Computed values

HfTaO4 (space group P21/c)
functional: HSE03
calculated bandgap energy: 0.00 eV

Co3Cu4Al (space group P3m1)
functional: GGA-PBEsol
calculated bandgap energy: 0.00 eV

TiGeSi2N4O2 (space group P1), -1% [010] uniaxial strain
functional: HSEsol
calculated bandgap energy: 4.02 eV

YInAl2O6 (space group R32), on the lattice of LaYAl2O6
functional: HSE06@PBE
calculated bandgap energy: 3.70 eV

ordered MoS0.5Se1.5, nanosheet
functional: HSE06@PBE
calculated bandgap energy: 2.16 eV

SnSi7C8 (space group R3m)
functional: GFN1-xTB (tight binding)
calculated bandgap energy: 1.82 eV

ordered Ga0.5Al0.5N (space group P3m1), +1% biaxial strain parallel to (0001)
functional: GW (G0W0 from PBE)
calculated bandgap energy: 4.01 eV

A15 V3Pt, +3% biaxial strain parallel to (110)
functional: r²SCAN
calculated bandgap energy: 0.00 eV
measured: unstrained V3Pt (Pm-3n): band gap = 0 eV (a metal, no gap)